{"formula": "Pd3Gd", "sg": "Pm-3m", "case": "pH: 1", "xc": "a Pourbaix diagram (r2SCAN, with tabulated energies of ions and oxides)", "driving force to decompose in water at pH 1 and 0.6 V [eV per atom]": 1.36, "share of its atoms other than O and H that dissolve or leave as gas at pH 1 and 0.6 V [%]": 25, "volume of the solids with oxygen that it turns into at pH 1 and 0.6 V, over its own": 0.0}